Simulation summary

Task: estimate the HISS result for the (112̄0) face of CaAg₂S₂ (space group P3̄m1) (film 6.2 angstroms in thickness).
Answer: calculated VBM–CBM gap 2.41 eV

Q: What does PBEsol give for the (110) face of YZr₂Ga (space group Cmcm) (film 12.5 angstroms in thickness)?
A: The surface energy is 1.67 J/m2.

Q: What does r2SCAN give for a substitutional copper impurity at the rhodium site (Cu(Rh)) in HfRhNi₂ (space group P4/mmm) (1 of 8 replaced) (remark: doubtful: two programs disagree under PBEsol)?
A: The total magnetic moment per cell is 3.23 μ_B.

Task: estimate the PBEsol+DMFT result for Co₂AlSiGe (space group Cm).
Answer: calculated VBM–CBM gap 0.00 eV

Task: estimate the LDA result for the (10-10) surface of In3Sb2 (space group P-3m1) (17.0 Å film).
Answer: E_vac − EF 4.35 eV

Q: What does HSE06 give for a substitutional silicon impurity at the phosphorus site (Si(P)) (next to 4 In) in In₄GaP₄As (space group I4̄m2) (1 of 12 replaced)?
A: The calculated largest eigenvalue gap in the neighborhood of the Fermi level is 1.046 eV and the calculated energy separation between the highest filled and lowest empty states is 0.000 eV.

Task: estimate the r2SCAN result for the (110) face of Sc₅Co₄Ga (space group P4/mmm) (film 8.8 angstroms in thickness).
Answer: magnetic moment per atom 0.20 μB/atom

Q: What does HISS give for the (101̄0) face of GdPdTl (space group P6̄2m) (film 6.7 angstroms in thickness)?
A: The calculated VBM–CBM gap is 0.00 eV.

When Mg3CdTe4 (alloy, F-43m) is measured, the band gap is 2.8 eV (film).
Q: What does HISS give for Mg₃CdTe₄ (space group Pm3̄m)?
A: The calculated VBM–CBM gap is 0.00 eV.

Q: What does r²SCAN+rVV10 give for a substitutional iodine impurity at the selenium site (I(Se)) (site 1 of 4) in ZrSn₃Se₈ (space group P1̄) (1 of 16 replaced)?
A: The calculated energy separation between the highest filled and lowest empty states is 0.000 eV.

Task: estimate the r2SCAN result for a neutral magnesium vacancy (V(Mg)) (site 2 of 2) in MgS (space group Pmmn) (supercell size: 72 atoms).
Answer: average outward movement of the atoms coordinating the defect site 0.127 angstrom and maximum change in position of a host atom 0.299 angstrom

Q: What does r²SCAN+SOC give for a substitutional zinc impurity at the lithium site (Zn(Li)) in LiSrBi (space group P4/nmm) (1 of 8 replaced)?
A: The ΔE_sub is 1.52 eV.

Q: What does HLE16 give for a neutral arsenic vacancy (V(As)) (site 2 of 4) in Ga₇P₃As₄ (space group R3m) (supercell size: 42 atoms) (remark: doubtful)?
A: The total magnetic moment per cell is 1.001 μ_B.

Q: What does r2SCAN give for a neutral S vacancy in a sheet of Hf2TiS6 (36-atom cell)?
A: The total magnetic moment per cell is 2 μ_B and the maximum local spin moment is 0.634 μ_B.

Q: What does PET-MAD-S 1.6 (machine-learned potential) give for Cs₂Ca₂H₂Cl₃F (space group Fmmm) (remark: doubtful: the cell and its end members may not have kept one structure)?
A: The mixing enthalpy with respect to P4/mmm CsCaHF₂ and P4/mmm CsCaHCl₂ is 25.29 meV per atom.

Task: estimate the HSEsol result for Ca₃RuFe₂O₉ (space group P3̄m1).
Answer: calculated VBM–CBM gap 0.00 eV

Task: estimate the r²SCAN+rVV10 result for the (010) face of Na₃SbCo₂O₆ (space group C2/m) (film 13.6 angstroms in thickness).
Answer: magnetic moment per atom 0.50 μB/atom

Task: estimate the r2SCAN result for the (100) face of Rh₈In (space group I4/mmm) (film 8.1 angstroms in thickness).
Answer: DOS near EF (about ±0.2 eV) 1.687 states/eV per atom

Task: estimate the PBEsol+DMFT result for MgMnSTe (space group Pmc2₁).
Answer: calculated VBM–CBM gap 2.77 eV

Task: estimate the PBEsol result for the (001) face of Cr₂Rh₅ (space group C2/c) (film 13.5 angstroms in thickness).
Answer: E_vac − EF 4.56 eV

Q: What does HSE06 give for the (101̄0) face of La₃Rh₂In₃ (space group P6̄2m) (film 6.6 angstroms in thickness) (remark: doubtful)?
A: The DOS near EF (about ±0.2 eV) is 0.664 states/eV per atom.

Task: estimate the r²SCAN+D3(BJ) result for the (10-10) surface of 2H-CuAlO2 (space group P63/mmc) (4.9 Å film).
Answer: EA 3.04 eV

Q: What does PBEsol give for a neutral zinc vacancy (V(Zn)) (site 3 of 3) in Be₂HgZn₃Te₆ (space group Cm) (supercell size: 36 atoms, reference: pure elements)?
A: The defect formation energy is 1.90 eV.

Q: What does HSE12 give for V₂Se₃SH₂ (space group Pm)?
A: The median optical transition energy is 4.364 eV.